Simulation summary

When orthorhombic AlBN2 (Pmm2) (external pressure of 4 GPa) is calculated with LDA, the mean electron effective mass is 0.59 m_e.

We ran PBE on tetragonal AlCu (P4/mmm) (-2.25% uniaxial deformation along [110]) and found that its density of states within about 0.2 eV of the Fermi level is 0.363 states/eV per atom and its mean Fermi velocity is 9.198 10⁵ m/s.

We ran PBE on monoclinic Zr3CN2 (C2/m) (+2% uniaxial deformation along [100]) and found that its density of states within about 0.4 eV of the Fermi level is 0.299 states/eV per atom, its energy relative to the unstrained cell is 5.681 meV/atom and its uniaxial stress, positive in tension is 7.339 GPa.

We ran MACE-MPA-0 (machine-learned potential) on trigonal AlCu2GaO4 (P-3m1) and found that its shear modulus (Hill average) is 64.24 GPa, its Young's modulus (Hill average) is 168.8 GPa, its elastic constant C11 is 232.9 GPa, its elastic constant C12 is 79.46 GPa, its elastic constant C13 is 86.83 GPa and its elastic constant C33 is 445.0 GPa.

When trigonal Ba2SbNbTe6 (P-3m1) (external pressure of 2 GPa) is calculated with PET-OMAD-S+D3(BJ) (machine-learned potential), the volume is 29.9 Å³/atom.

When monoclinic Fe3CoNi8 (P2/m) (ε_biax = +3% in the (010) plane) is calculated with LDA, the volume is 10.5 Å³/atom.

We ran vdW-DF on cubic Pd3Al (Pm-3m) (in the Ni3Al lattice) (remark: without LO-TO splitting) and found that its highest zone-center phonon frequency is 378 cm-1.

When cubic lead titanate (Pm-3m) is calculated with SevenNet-l3i5 (machine-learned potential) (remark: without LO-TO splitting), the highest zone-center phonon frequency is 469 cm-1. In the lab, PbTiO3 (tetragonal perovskite, P4mm) shows a highest zone-centre phonon of 626.8 cm⁻¹ (ceramic, 300 K, unpolarised Raman).

When cubic zinc sulfide is calculated with PBEsol+U (remark: without LO-TO splitting), the highest zone-center phonon frequency is 282 cm-1. Experimentally, ZnS (F-43m) has a highest zone-centre phonon of 277.5 cm⁻¹ (16 K, Raman scattering).

We ran PBEsol on orthorhombic YHfCoNi (Pmc21) (+0.8% uniaxial deformation along [100]) and found that its density of states within about 0.2 eV of the Fermi level is 0.731 states/eV per atom, its energy relative to the unstrained cell is 0.153 meV/atom and its uniaxial stress, positive in tension is 0.462 GPa.

When InAlGa2O6 (R3) is calculated with GLLB-SC (remark: doubtful), the hole mass (harmonic mean over directions) is 1.828 m_e.

When tetragonal YOBiS2 (P4/nmm) is calculated with r2SCAN+D3(BJ), the volume is 21.2 Å³/atom.

We ran SevenNet-0 (machine-learned potential) on Mn2Fe3PdNi4 (P4mm) and found that its lowest optical phonon at the zone centre (negative if imaginary) is 51.54 cm⁻¹.

When rhombohedral K2Mn3PdO6 (R-3m) is calculated with r2SCAN, the largest spin moment on one atom is 3.480 μB.

When orthorhombic TaTiSi4 (Amm2) is calculated with AM05, the density of states within about 0.2 eV of the Fermi level is 0.437 states/eV per atom.

When rhombohedral InAlO3 (R32) (ε_biax = +0.5% in the (0001) plane) is calculated with revPBE+D3(BJ) (remark: doubtful), the hole mass (harmonic mean over directions) is 1.847 m_e.